Computed values

ordered Hf0.5Ti0.5I4 [P2, monoclinic] was studied in DFT-LDA (remark: doubtful), where its mean electron effective mass equals 2.05 electron masses.
LaYLu2O6 [P-3m1, trigonal] was studied in DFT (PBEsol) (remark: doubtful: it includes the strain energy of another functional's geometry), where its formation energy equals -3.51 eV per atom.
Within PET-OMat-S+D3(BJ) (machine-learned potential), ordered In0.5Ga0.5P [P3m1, trigonal] is found to have a bulk modulus of 71 GPa.
Within DFT (PBEsol), ordered BaTi0.5Zr0.5O3 [P4/mmm, tetragonal] (pressurized to 4.5 GPa) is found to have a volume of 13.3 Å³ per atom.
Within DFT (PBE), Sc5AlN6 [C2/m, monoclinic] ([100] axis strained by +1%, remaining dimensions unchanged) (remark: doubtful: the gap is so narrow that the bands may be inverted) is found to have a hole mass (harmonic mean over directions) of 0.334 m_e.
ordered PbS0.4Se0.4Te0.2 [I4mm, tetragonal] was studied in PET-MAD-S 1.6 (machine-learned potential), where its volume equals 29.8 Å³ per atom.
Nb2TaVO8 [Cmm2, orthorhombic] was studied in r2SCAN meta-GGA (remark: not the ground state; doubtful), where its volume equals 11.5 Å³ per atom.
Within rSCAN, K3CoF6 [Fm-3m, cubic] (+3% equibiaxial strain in (001)) is found to have a largest spin moment on one atom of 3.240 μB.
Within DFT (PBE), ZrNiSi2 [Pmn2_1, orthorhombic] (+1.5% axial strain in the [001] direction) is found to have a lattice constant a of 3.865 Å, a lattice constant b of 5.691 Å, a lattice constant c of 5.306 Å, a density of 5.865 g/cm³, a mean distance to the nearest neighbour of 2.463 Å and a shortest distance from Ni to its first shell of neighbours of 2.356 Å.
Experiment gives unstrained NiPS3 (C2/m) a band gap of 1.6 eV. NiPS3 [C2/m] (+1.5% biaxial strain in the (001) plane) was studied in r2SCAN+rVV10, where its computed band gap equals 1.45 eV.
Within PET-MAD-S 1.6 (machine-learned potential), ordered Zr0.5Ti0.5O2 [I-4m2, tetragonal] (+2% equibiaxial strain in (001)) is found to have a volume of 13.0 Å³ per atom.
NaLiAl2Se4 [P4/mmm] was studied in DFT-LDA (remark: doubtful: it includes the strain energy of another functional's geometry), where its formation energy equals -0.74 eV per atom.